First-principles data

BiSbTe3 (No. 160), two-dimensional (2D) nanosheet, 2 layers by HSE06@PBE (remark: doubtful) → E_vac − E_VBM 4.93 eV
chalcopyrite-type ZnSiP2 (1 1 0), 7.6 Å film by DFT-LDA → E_vac − E_VBM 5.72 eV
CaKCO3F (11-20) (No. 187), 7.7 Å film by DFT (r2SCAN) → E_vac − E_VBM 5.97 eV
MoTe2, two-dimensional (2D) nanosheet by DFT-LDA → E_vac − E_VBM 5.15 eV
3R-MoS2, two-dimensional (2D) nanosheet, 4 layers by hybrid DFT (HSE06) (remark: doubtful) → E_vac − E_VBM 5.70 eV; vs experiment: MoS2 (2H monolayer, P63/mmc): ionisation energy 6.02 eV (monolayer, UPS)
CuLaOSe (1 0 0) (No. 129), 6.0 Å film by DFT (PBEsol) → E_vac − E_VBM 3.34 eV
NiBr2 (R-3m), sheet, 1 layer by HSE03 (remark: doubtful: the run may have ended in a false, metastable or unconverged electronic or spin state) → E_vac − E_VBM 7.12 eV
Cd2AsCl (11-20) (No. 156), 4.5 Å film by DFT (PBE) → E_vac − E_VBM 5.49 eV
AlTlPAs (0 1 0) (No. 6), 14.6 Å film by HSE06+D3(BJ) → E_vac − E_VBM 5.46 eV
tolbachite (CuCl2), two-dimensional (2D) nanosheet, 2 layers by PBE+D3(BJ) → E_vac − E_VBM 6.59 eV
BiSb3O4Br4, two-dimensional (2D) nanosheet by r2SCAN+rVV10 (remark: doubtful) → E_vac − E_VBM 6.87 eV
ordered HgS0.5Te0.5 (11-20) (No. 160), 6.5 Å film by PBE+D3 → E_vac − E_VBM 5.09 eV